In2AlN3 in Cm by r2SCAN+D3(BJ)-ATM -> volume 13.6 Å^3/atom
CoNi2 in P-3m1 by LDA -> volume 10.1 Å^3/atom
B2 caesium chloride by GGA-PBEsol -> volume 33.7 Å^3/atom [measured: volume = 35.04 Å³/atom (diffraction)]
ordered Sn0.5Ge0.5 in P3m1 by PET-OMAD-S (machine-learned potential) -> volume 28.7 Å^3/atom
IrSi2Ti in Pmc2_1 by PET-OMAD-S (machine-learned potential) -> volume 13.9 Å^3/atom
AgIn in P-6m2 by PET-OMAD-S (machine-learned potential) -> volume 19.9 Å^3/atom
TaNbTe8 in P422 by SevenNet-0 (machine-learned potential) -> volume 30.6 Å^3/atom
C3F2K2O9Pb3 in P6_3/mmc by PBE+D3(BJ) -> volume 15.0 Å^3/atom [measured: volume = 14.87 Å³/atom (293 K, diffraction)]
ordered Sc0.5In0.5N in C2/m by PET-MAD-S 1.6 (machine-learned potential) -> volume 11.9 Å^3/atom
In3PAs2 in P3m1 by PET-OMat-S+D3(BJ) (machine-learned potential) -> volume 27.6 Å^3/atom
ZnTe in F-43m by PBE+U -> volume 29.7 Å^3/atom [measured: volume = 28.22 Å³/atom (diffraction)]
HfN2W in P-6m2 by LDA -> volume 10.6 Å^3/atom
Fe2Mn2Ni7Pt5 in I-42m by GGA-PBE -> volume 13.0 Å^3/atom
ordered VTa0.5Nb0.5O4 in Immm by PET-OMat-S (machine-learned potential) -> volume 11.6 Å^3/atom
Hf4TiS10 in C2/m by PET-OMAD-S+D3(BJ) (machine-learned potential) -> volume 19.6 Å^3/atom
Zn6P3I2Br in P31m by PET-OMAD-S (machine-learned potential) -> volume 24.5 Å^3/atom
rock-salt zinc monoxide by revPBE -> volume 10.4 Å^3/atom [measured: ZnO (P63mc): volume = 11.90 Å³/atom (293 K, diffraction)]
cesium thallium trichloride (CsTlCl3) in Fm-3m by GGA-PBEsol -> volume 33.6 Å^3/atom
lead ferrotantalate (Pb2FeTaO6) in P4/mmm by PET-OMat-S (machine-learned potential) (remark: not the ground state) -> volume 13.2 Å^3/atom
ordered NiGe0.25Si0.75 in Pm by SevenNet-0 (machine-learned potential) -> volume 12.6 Å^3/atom
Ca2MgO8P2 in R-3m by MACE-MPA-0 (machine-learned potential) -> volume 11.4 Å^3/atom
AgTeTl in Pnma by GGA-PBE -> volume 28.8 Å^3/atom [measured: volume = 27.44 Å³/atom (diffraction)]
HfV2TiO8 in Cmm2 by PET-OMat-S (machine-learned potential) -> volume 11.0 Å^3/atom
L11 CuNi in R-3m by GGA-PBEsol -> volume 10.7 Å^3/atom